First-principles data

triclinic Ag2 Pb1 S3 Se1 Si1 (P1, no. 1) by AM05 → computed electronic band gap 0.9 eV
NiAs-type MgTe (P63/mmc) by HSE → computed electronic band gap 1.5 eV [lab value: MgTe (phase not stated): band gap 3.49 eV]
zinc-blende cadmium sulfide by TASK → computed electronic band gap 2.6 eV [lab value: band gap 2.42 eV (sphalerite, 298 K)]
K2B2ZrO6 (R-3m) by mBJ → computed electronic band gap 4.9 eV
Co2In3 (P-3m1) by SCAN → computed electronic band gap 0.0 eV
orthorhombic Ag2 Hf1 Se1 Te2 (Cmc2$_{1}$, no. 36) by HSE → computed electronic band gap 0.7 eV
monoclinic As2 Cs1 H4 Rb1 (Pm, no. 6) by PBEsol+D3(BJ) → computed electronic band gap 1.4 eV
tetragonal Ga1 O2 S1 Y1 (P4mm, no. 99) by LDA → computed electronic band gap 1.9 eV
tetragonal intermetallic ScZrCuZn (P4mm, no. 99), same cell size and shape as ScZrAuZn by optB86b-vdW → computed electronic band gap 0.0 eV
triclinic B2 Ba1 Se5 Sr1 (P1, no. 1), same cell size and shape as BaSrB$_{2}$S$_{5}$ by SG4 → computed electronic band gap 1.6 eV
cubic intermetallic SrAu$_{5}$ (F$\bar{4}$3m, no. 216) by r²SCAN → computed electronic band gap 0.0 eV
Al5P2As3 (C2) by HSE → computed electronic band gap 2.2 eV
orthorhombic ordered Ta$_{0.5}$Nb$_{1.5}$Ni (Amm2, no. 38) by vdW-DF2 → computed electronic band gap 0.0 eV
hexagonal scandium indium selenide (ScInSe$_{2}$) (P6$_{3}$/mmc, no. 194), +2% (0001) biaxial strain by evGW@r²SCAN → computed electronic band gap 0.7 eV
Ba2SrRuO6 (I4/m), -0.5% biaxial strain in the (001) plane by HSE (remark: not the ground state; doubtful) → computed electronic band gap 0.7 eV
orthorhombic TeO$_{2}$ (tellurium dioxide) (Fdd2, no. 43), +2% (001) biaxial strain by PBE0 → computed electronic band gap 4.9 eV [lab value: unstrained TeO2 (P43212): band gap 3.69 eV (powder, 295 K, diffuse reflectance)]